DFT results

| Compound | Space group | Case | Theory | Volume [Å^3/atom] | lab value |
|---|---|---|---|---|---|
| corundum-type titanium sesquioxide | R-3c | +0.5% biaxial strain parallel to (10-10) | DFT (PBEsol) | 10 | unstrained Ti2O3 (R-3c): volume 10.44 Å³/atom (diffraction) |
| indium gallium aluminum sulfide (In2GaAlS6) | Cm, monoclinic | - | DFT-LDA | 20 | - |
| ZrAl$_{2}$SrO$_{6}$ | P4/mmm | at a pressure of 6 GPa | rigid-ion Morse (force field) | 10 | - |
| TiSiC$_{2}$ | P3m1 | - | MACE-MPA-0+D3(BJ) (machine-learned potential) | 11 | - |